DFT results

We ran PBEsol0 on zinc blende mercuric telluride and found that its calculated Eg^dir is 0.505 eV. Experiment gives it a band gap of 0.0 eV (300 K).
We ran GLLB-SC on monoclinic indium sulphide (In2S3) (Cc) and found that its calculated Eg^dir is 3.090 eV. In experiments on In2S3 (β, I41/amd), the smallest direct gap is 2.0 eV (300 K, optical).
When tetragonal silver indium telluride (AgInTe2) (I-42d) is calculated with PBE0@PBE, the calculated Eg^dir is 1.516 eV. In the lab, it shows a smallest direct gap of 1.12 eV (300 K, absorption).
When B1 lead(II) selenide is calculated with LDA (remark: doubtful: the gap is so narrow that the bands may be crossed or inverted), the calculated Eg^dir is 0.022 eV. Experimentally, it has a smallest direct gap of 0.29 eV (rocksalt, 300 K).
We ran LDA on HgF2 (Fm-3m) and found that its calculated Eg^dir is 1.041 eV.
When tetragonal ordered ZnSe0.5Te0.5 (P-4m2) (ε_[001] = +3%, uniaxial) is calculated with PBE0, the calculated Eg^dir is 2.313 eV. Experimentally, unstrained ZnSe0.5Te0.5 (alloy, F-43m) has a band gap of 2.3 eV.
When cristobalite-type boron arsenate (I-4) (pressurized to 5 GPa) is calculated with HSE06+D3(BJ), the calculated Eg^dir is 6.767 eV.
When tetragonal ordered CdS0.5Te0.5 (P-4m2) is calculated with GGA-PBEsol, the calculated Eg^dir is 0.401 eV.
We ran GW (G₀W₀@PBE) on tetragonal platinum monosulfide and found that its calculated Eg^dir is 1.344 eV. As measured, it has a band gap of 1.4 eV (powder, diffuse reflectance).
When cubic Mg3NF3 (Pm-3m) (under biaxial strain of +1.2% in the (111) plane) is calculated with GGA-PBE, the calculated Eg^dir is 3.304 eV.
When rock-salt LiCl (Fm-3m) (+1.5% biaxial strain in the (110) plane) is calculated with GW (G₀W₀@PBE), the calculated Eg^dir is 8.777 eV. When unstrained LiCl (Fm-3m) is measured, the band gap is 9.4 eV.
When half-Heusler PtTiGe (F-43m) is calculated with GW (G₀W₀@PBE), the calculated Eg^dir is 2.232 eV.
When rock salt calcium telluride (Fm-3m) is calculated with GLLB-SC, the calculated Eg^dir is 4.054 eV.
When Al3NP2 (P3m1) (+0.8% biaxial strain in the (11-20) plane) is calculated with HSE, the calculated Eg^dir is 0.791 eV.
When rhombohedral aluminium hydride (AlH3) (R-3c) (pressurized to 10 GPa) is calculated with GLLB-SC, the calculated Eg^dir is 6.186 eV. In experiments on AlH3 (R-3c) at ambient pressure, the optical gap is 3.72 eV (powder, UV-vis diffuse reflectance absorption edge).
When cuprite (dicopper oxide) (ε_[001] = +0.5%, uniaxial) is calculated with HSE03, the calculated Eg^dir is 1.820 eV. Experiment gives unstrained Cu2O (Pn-3m) a band gap of 2.1 eV (298 K).